| crystal | symmetry | case | method | atomic volume [Å³ per atom] | measured |
|---|---|---|---|---|---|
| ZnSnPAs | Pmm2 | - | MACE-MPA-0 (machine-learned potential) | 25 | - |
| rock-salt AgBr | Fm-3m | at 4 GPa | SevenNet-l3i5 (machine-learned potential) | 23 | AgBr (Fm-3m) at ambient pressure: volume = 24.07 Å³/atom (diffraction) |
| cubic K3BiO3 | No. 198 | -2.25% biaxial strain parallel to (111) | PET-OMAD-S+D3(BJ) (machine-learned potential) | 19 | - |
| tetragonal NbRuCoAl | No. 99 | -2.4% biaxial strain parallel to (001) | DFT (PBE) | 14 | - |
| hexagonal ZnGeN2 | No. 187 | - | RPBE+D3 | 13 | ZnGeN2 (Pna21): volume = 11.40 Å³/atom (diffraction) |
| B3 AlSb | - | - | SevenNet-0 (machine-learned potential) | 30 | volume = 28.86 Å³/atom (diffraction) |
| beta-RuNb | - | - | SevenNet-l3i5 (machine-learned potential) | 16 | volume = 16.14 Å³/atom (diffraction) |
| InGa2AlP4 | Pm | - | GFN1-xTB (tight binding) | 23 | - |
| orthorhombic In3P2As | No. 25 | - | PET-MAD-S 1.6 (machine-learned potential) | 27 | - |
| tetragonal InHgO | No. 123 | - | DFT (PBE) | 20 | - |
| FePdCo2 | I4/mmm | +1.2% biaxial strain in the (001) plane | DFT (PBEsol) | 12 | - |
| rhombohedral ordered Ge0.2Si0.8C | No. 160 | - | GFN1-xTB (tight binding) | 11 | - |
| VNbCN | P3m1 | - | PET-OMat-S (machine-learned potential) | 10 | - |
| high quartz (SiO2) | - | +2% biaxial strain parallel to (10-10) | SCAN | 14 | unstrained SiO2 (P6222): volume = 13.23 Å³/atom (diffraction) |
| half-Heusler TiCoSb | No. 216 | -1.2% uniaxial strain parallel to [110] | PET-MAD-S 1.6+D3(BJ) (machine-learned potential) | 16 | - |
| trigonal ordered Hg0.5Zn0.5Se | No. 156 | +1.2% uniaxial strain parallel to [1-100] | DFT (PBEsol) | 26 | - |